Calculated properties

We ran PBE on tungsten (P6_3/mmc) (remark: doubtful) and found that its average Fermi velocity is 5.312 10⁵ m/s.
We ran PBEsol on tungsten carbide (P6_3mc) (in the unit cell of WN) and found that its average Fermi velocity is 3.842 10⁵ m/s.
When MgIn3 (P4/mmm) (initialized in the P4/mmm phase) is calculated with LDA (remark: doubtful), the average Fermi velocity is 9.607 10⁵ m/s.
When Ti2MnRh (P4/mmm) is calculated with PBEsol, the average Fermi velocity is 3.323 10⁵ m/s.
When NaCl-type lanthanum bismuthide is calculated with PBE, the average Fermi velocity is 5.349 10⁵ m/s.
When SnCdSe2 (P4/mmm) (uniaxial strain ε = +1.2% along [001]) is calculated with PBE (remark: doubtful), the average Fermi velocity is 6.617 10⁵ m/s.
We ran LDA on titanium disulfide (P-3m1) ((0001)-plane biaxial strain: +1.5%) and found that its average Fermi velocity is 3.191 10⁵ m/s, its strain energy is 4.133 meV atom⁻¹ and its average in-plane stress (tensile positive) is 2.549 GPa.
When LiC (P6_3/mmc) is calculated with WC, the average Fermi velocity is 4.535 10⁵ m/s.
We ran r2SCAN on NaSn3 (Pm-3m) (+2.4% strain along the [001] axis, no transverse cell relaxation) (remark: doubtful) and found that its average Fermi velocity is 7.210 10⁵ m/s.
When PtTiSi (F-43m) is calculated with r2SCAN, the average Fermi velocity is 2.100 10⁵ m/s and the largest atomic spin magnetic moment is 0.208 Bohr magnetons.
We ran PBE on PtAg (P6_3/mmc) and found that its average Fermi velocity is 8.590 10⁵ m/s.
We ran PBEsol on zirconium nitride (P6_3/mmc) ((0001)-plane biaxial strain: -0.8%) (remark: doubtful) and found that its average Fermi velocity is 4.829 10⁵ m/s.
When NiAg (Cmmm) is calculated with PBE, the average Fermi velocity is 3.116 10⁵ m/s and the largest atomic spin magnetic moment is 0.343 Bohr magnetons.
When L12 AuCu3 (Pm-3m) is calculated with PBE (remark: doubtful), the average Fermi velocity is 8.476 10⁵ m/s.
When ordered Ta0.5Nb0.5P (P3m1) is calculated with r2SCAN, the average Fermi velocity is 2.383 10⁵ m/s.
We ran SCAN on HfWN2 (P-3m1) (remark: doubtful) and found that its average Fermi velocity is 4.033 10⁵ m/s.
We ran PBE on L12 Pt3Zn (remark: doubtful) and found that its average Fermi velocity is 3.818 10⁵ m/s.
When NbMo (Pm-3m) is calculated with PBE (remark: doubtful), the average Fermi velocity is 8.546 10⁵ m/s.
We ran WC on niobium nitride (Fm-3m) (pressure: 7.5 GPa) and found that its average Fermi velocity is 8.909 10⁵ m/s.
We ran PBEsol on CaSn (Cmcm) (remark: doubtful) and found that its average Fermi velocity is 3.862 10⁵ m/s.
We ran LDA (VWN) on ordered MnSe0.5Te0.5 (P-6m2) and found that its average Fermi velocity is 2.925 10⁵ m/s and its largest atomic spin magnetic moment is 3.978 Bohr magnetons.
We ran PBE on MnCoIn2 (Fm-3m) (pressure: 3 GPa) and found that its average Fermi velocity is 4.850 10⁵ m/s and its largest atomic spin magnetic moment is 3.453 Bohr magnetons.
When SrPb3 (Pm-3m) ((111)-plane biaxial strain: +3%) is calculated with SCAN (remark: doubtful), the average Fermi velocity is 5.321 10⁵ m/s.
We ran PBE+D3(BJ) on titanium diselenide (P-3m1) (in the unit cell of HfSe2) and found that its average Fermi velocity is 2.586 10⁵ m/s, its Voigt–Reuss–Hill shear modulus is 15.91 GPa, its Young's modulus E in the Hill approximation is 34.17 GPa, its elastic constant C11 is 72.90 GPa, its elastic constant C12 is 6.85 GPa and its elastic constant C13 is -0.89 GPa. Experiment gives unstrained TiSe2 (P-3m1) a C11 of 120 GPa. Experiment gives unstrained TiSe2 (trigonal, P-3m1) a C12 of 42 GPa (single crystal, inelastic neutron scattering).